Calculated properties

Within PBE, a two-dimensional (2D) nanosheet of Hf2SnS3Se3 (isotropic in-plane strain of -1.5%) is found to have an electron band mass of 0.36 m0. Within SevenNet-0 (machine-learned potential), SiSn (Imm2, orthorhombic) is found to have a volume per atom of 27.5 A^3/atom. Within PBE, LuYTa2O8 (P2, monoclinic) is found to have an electron band mass of 2.35 m0. Within PBE, a two-dimensional (2D) nanosheet of GeBiSbTe4 (remark: doubtful) is found to have an E_vac − E_CBM of 4.13 eV. Within PBEsol, a two-dimensional (2D) nanosheet of arsenic trisulfide (As2S3) (uniaxially strained in-plane by -2%, normal to a shortest lattice vector) is found to have a lattice constant a of 4.211 Å, a b-axis lattice constant of 11.16 Å, an average nearest-neighbor distance ⟨dNN⟩ of 2.268 Å, a separation of the outermost nuclei along the surface normal of 2.639 Å, a shortest S–neighbor distance in the first coordination shell of 2.259 Å and a longest S bond length in the first coordination shell of 2.300 Å. SiGe (P-6m2, hexagonal) (+0.8% (10-10) biaxial strain) was studied in Tersoff (force field) (remark: without LO-TO splitting), where its highest optical phonon frequency at Γ equals 503 1/cm. Experiment gives Si0.5Ge0.5 (diamond-type random alloy, Fd-3m) a highest zone-centre phonon of 490 cm⁻¹ (film, 300 K, Raman scattering). Within LDA, Nb3Mo3C4 (P4mm) (at 5 GPa) is found to have an average DOS within approximately ±0.2 eV of the Fermi level of 0.484 states/eV per atom. RuPd (P4/mmm, tetragonal) was studied in PBE, where its minimum optical phonon frequency ω_min at the Γ point (imaginary modes negative) equals 154.6 1/cm. Within PW91, MgCd4S4Se (R3m) is found to have a volume per atom of 26.3 A^3/atom. PZT 50/50 (Pb2ZrTiO6) (P4/mmm, tetragonal) was studied in MACE-MPA-0 (machine-learned potential), where its minimum optical phonon frequency ω_min at the Γ point (imaginary modes negative) equals -214.5 1/cm. AsB3O6 (C2, monoclinic) (uniaxial strain ∥ [001]: +2%) was studied in GLLB-SC, where its electron band mass equals 1.43 m0. Cs2CdSeSO6 (R3m, rhombohedral) (at 3 GPa) was studied in LAK, where its calculated lowest direct band-gap energy E_dir equals 4.252 eV. Within r²SCAN, Cs3Rb5O4 (Cm, monoclinic) (Cm ordered phase, 42% dissimilar pairs) (remark: doubtful: it includes the strain energy of another functional's geometry) is found to have a formation energy per atom of -1.08 eV per atom. Within PBE, RuCo2NiSi8 (R3m, rhombohedral) (+2% (10-10) biaxial strain) is found to have an average DOS within approximately ±0.4 eV of the Fermi level of 0.335 states/eV per atom, a strain-induced change in total energy of 7.523 meV per atom and a mean in-plane stress σ∥ (positive = tensile) of 4.461 GPa. cubic perovskite cesium copper trichloride was studied in PET-OMat-S (machine-learned potential), where its volume per atom equals 24.7 A^3/atom. In the lab, CsCuCl3 (P6122) shows a volume of 26.94 Å³/atom (diffraction). B2 nickel monoaluminide (Pm-3m, cubic) was studied in PW91, where its bulk modulus B equals 160 GPa. When it is measured, the bulk modulus is 158 GPa.